Simulation summary

crystal; space group; case; method; remark; result; experiment
V4Ba3O13; C2/c, monoclinic; -; revPBE+D3; -; volume 17 Å³/atom; volume = 16.68 Å³/atom (diffraction)
inverse spinel magnesium ferrite; Imma, orthorhombic; -; vdW-DF3-opt2; -; formation energy -1.9 eV/atom; MgFe2O4 (Fd-3m): formation enthalpy = -349.9 kcal/mol (298 K)
CsGdZnTe3; Cmcm; -; LAK; in its own antiferromagnetic order; magnetic moment 0.0 μB/atom; -
V2FeO4; Fd-3m, cubic; -; PBE+U; -; "spin moment of Fe 3.29 μB; spin moment of V 1.53 μB"; ordered moment = 0.85 μB (spinel, for V)
L21 InMnNi2; -; -; DFT (PBEsol); -; formation energy -0.1 eV/atom; formation enthalpy = -98 kJ/mol (give or take 0.021, by direct reaction calorimetry)
EuCd2P2; P-3m1; -; r²SCAN+D3; -; formation energy -0.8 eV/atom; -
chromium(III) oxide chloride; Pmmn, orthorhombic; -; r²SCAN0; -; "isotropic shear modulus 27.4 GPa; isotropic Young's modulus 66.4 GPa; isotropic Poisson's ratio 0.209; elastic constant C11 198 GPa; elastic constant C12 32.7 GPa; elastic constant C13 5.8 GPa"; -
B31 nickel monosilicide; -; -; r²SCAN+D3; -; formation energy -0.5 eV/atom; formation enthalpy = -20.5 kcal/mol (298 K, listed as formation energy)
calcite-type iron(II) carbonate; -; -; rVV10; in its own antiferromagnetic order; magnetic moment 0.0 μB/atom; -
xenotime yttrium(III) phosphate; -; -; PBE0; the highest polar mode's; TO phonon at Γ 1074 cm⁻¹; -
beta-gallium sesquioxide; -; based on the r2SCAN crystal structure; G0W0@HSE06; -; computed least direct gap 5.43 eV; smallest direct gap = 4.76 eV (β, monoclinic)
In4(P2S6)3; P21/c; -; rVV10; -; formation energy -0.4 eV/atom; -